Q: What does BLYP give for ZrMo2N3 (zirconium molybdenum nitride) (P6_3/mcm)?
A: The density of states N(E) averaged over approximately E_F ± 0.4 eV is 0.470 states/eV per atom.

Q: What does r2SCAN+D3(BJ)-ATM give for Au_Ag (next to 8 Ag, 2 In and 2 Sb) in Ag6InSb (silver indium antimonide) (P4/mmm) (on 1 of 24 sublattice sites)?
A: The substitutional energy is -0.16 eV.

Task: estimate the r²SCAN result for Sc3Co8Cu intermetallic (Cm).
Answer: density of states N(E) averaged over approximately E_F ± 0.4 eV 0.829 states/eV per atom, degree of spin polarisation around E_F -56.61 % and largest single-site spin moment (m_max) 1.782 μB

Task: estimate the r²SCAN result for Si_Ge (4-fold site) in La2Au4GaGe3 (lanthanum gold gallium germanide) (C222) (on 1 of 9 sublattice sites).
Answer: substitutional energy -0.03 eV

Q: What does r²SCAN give for Mo_W in WAl3 intermetallic (Pmm2) (on 1 of 8 sublattice sites)?
A: The density of states N(E) averaged over approximately E_F ± 0.4 eV is 0.317 states/eV per atom.

Q: What does optPBE-vdW give for a free-standing 2D crystal of TaMoSe4 (tantalum molybdenum selenide) (Pm) (3L)?
A: The E_vac − E_F is 5.70 eV.

Q: What does MACE-MPA-0 (machine-learned potential) give for As_P (site 4 of 4) in Zr7P4 (zirconium phosphide) (P-1) (on 1 of 16 sublattice sites)?
A: The substitutional energy is 0.53 eV.

Task: estimate the r²SCAN result for TiTaW2 intermetallic (P4mm).
Answer: unit cell dimension a 3.175 angstrom and cell length c 6.559 angstrom

Task: estimate the GGA-PBEsol result for a neutral Ta-on-Ti antisite in Hf2TiTaN (P4/mmm) (30-atom cell).
Answer: density of states N(E) averaged over approximately E_F ± 0.4 eV 0.728 states/eV per atom

Q: What does HSE06 give for Br substituting for O in cubic Sc2O3 (Ia-3) (1 in 24)?
A: The theoretical widest band gap in the vicinity of the Fermi level is 3.659 eV, the theoretical energy gap between occupied and unoccupied states is 1.702 eV, the net magnetic moment of the simulation cell (spin only) is 1 μB and the largest single-site spin moment (m_max) is 0.159 μB.
As measured, undoped Sc2O3 (cubic, Ia-3) has a band gap of 6.0 eV.

Q: What does AM05 give for Au_Co in HfCoSi (hafnium cobalt silicide) (Pnma) (on 1 of 8 sublattice sites) (remark: doubtful: it includes the strain energy of another functional's geometry)?
A: The substitutional energy is 0.92 eV.

Q: What does r2SCAN+D3(BJ) give for Br_Se (site 2 of 5) in Hf5S3Se5Te2 (P3m1) (on 1 of 15 sublattice sites)?
A: The substitutional energy is 0.07 eV.

Task: estimate the PBEsol+DMFT result for AgCuTeO (P4/nmm).
Answer: largest screened d-shell local moment in the paramagnetic phase 0.714 μB and instantaneous d-shell moment (maximum over sites) 0.877 μB

Q: What does r2SCAN+D3(BJ) give for neutral V_S (site 6 of 6) in Ag9BS6 (P1) (relative to the pure elements, supercell of 32 atoms)?
A: The energy of formation is 1.30 eV.

Task: estimate the HSE06 result for neutral Os on the I site (site 4 of 5) in triclinic I10La6Os (#2) (34 atoms per supercell).
Answer: average outward relaxation of the first-neighbor shell around the defect 0.119 angstrom and maximum host-atom displacement 0.619 angstrom

Q: What does HSE06 give for K2NiF4-type Ca2SiO4 (I4/mmm)?
A: The atomic volume is 10.6 Å^3/atom.
In experiments on Ca2SiO4 (P21/c), the volume is 14.02 Å³/atom (298 K, diffraction).

Q: What does GGA-PBEsol give for Ga4AlAsSb4 (Cm)?
A: The formation enthalpy is -0.15 eV per atom.

Task: estimate the PBEsol+DMFT result for Ni4Au2Cu2Ag intermetallic (Cm).
Answer: largest screened d-shell local moment in the paramagnetic phase 0.395 μB, instantaneous d-shell moment (maximum over sites) 1.009 μB and quasiparticle mass enhancement 1/Z 2.458

Task: estimate the PET-OMat-S (machine-learned potential) result for neutral V_Zn (site 1 of 4) in Mg3ScZn8 intermetallic (P3m1) (relative to the pure elements, supercell of 36 atoms).
Answer: energy of formation 0.66 eV

Q: What does GGA-PBEsol give for Ca_Mg in BaMg2Ag4 intermetallic (I4/mmm) (on 1 of 8 sublattice sites)?
A: The density of states N(E) averaged over approximately E_F ± 0.4 eV is 0.396 states/eV per atom.

Task: estimate the WC result for a K6AsBi(11-20) slab (P-6m2) (11.9-Å-thick slab).
Answer: theoretical minimum direct energy gap 0.289 eV

Task: estimate the DD-RSH-CAM result for B_Si in Mg2SiO4 (Cmc2_1) (on 1 of 6 sublattice sites) (remark: doubtful).
Answer: theoretical widest band gap in the vicinity of the Fermi level 5.821 eV
Measurements on undoped Mg2SiO4 (forsterite, Pnma) find a band gap of 7.8 eV.

Q: What does r²SCAN give for ScTiSnN (P63mc)?
A: The formation enthalpy is -1.28 eV per atom.

Q: What does HSE06 give for Hf3RhPd2Al3 (P-62m)?
A: The theoretical band-gap energy is 0.00 eV.

Q: What does LDA give for neutral Si_Au in Pd2AuSi4 (palladium gold silicide) (R-3m) (relative to the pure elements, supercell of 28 atoms) (remark: doubtful: it includes the strain energy of another functional's geometry)?
A: The energy of formation is 0.66 eV.

Q: What does r2SCAN+D3(BJ) give for neutral Y_Sc in YSc4 intermetallic (C2/m) (Y-rich limit, 30-atom supercell)?
A: The energy of formation is 0.17 eV.

Task: estimate the LDA result for a (0001)-cut slab of Sc4Ir2Si (scandium iridium silicide) (thickness ≈ 15 Å, indices referred to the ordered cell, Ti substituted for the outermost Sc) (remark: doubtful).
Answer: E_vac − E_F 2.82 eV

Task: estimate the HSE06 result for neutral V_Mo in ZrMoSeTe3 (P3m1) (relative to the pure elements, supercell of 24 atoms) (remark: doubtful: it includes the strain energy of another functional's geometry).
Answer: energy of formation 3.65 eV

Task: estimate the GGA-PBEsol result for HoTiGe (holmium titanium germanide) (P4/nmm).
Answer: unit cell dimension a 4.017 angstrom, cell length c 7.603 angstrom, theoretical density 7.728 g/cc, mean NN distance 2.790 angstrom and shortest nearest-neighbor distance 2.713 angstrom
Experimentally, it has a = 4.018, c = 7.556 Å (powder X-ray diffraction).

Task: estimate the GGA-PBEsol result for the (110) surface of Pb4CdS5 (lead cadmium sulfide) (I4) (12.9-Å-thick slab).
Answer: electron affinity (EA) 3.21 eV

Task: estimate the HSE06 result for the (110) surface of SrCa3Zn2 intermetallic (P4/mmm) (10.5-Å-thick slab) (remark: doubtful).
Answer: density of states N(E) averaged over approximately E_F ± 0.2 eV 0.782 states/eV per atom

Q: What does PET-OMat-S (machine-learned potential) give for Fe2NiAs (iron nickel arsenide) (I4/mmm)?
A: The minimum optical phonon frequency ω_min at the Γ point (imaginary modes negative) is 131.5 cm-1.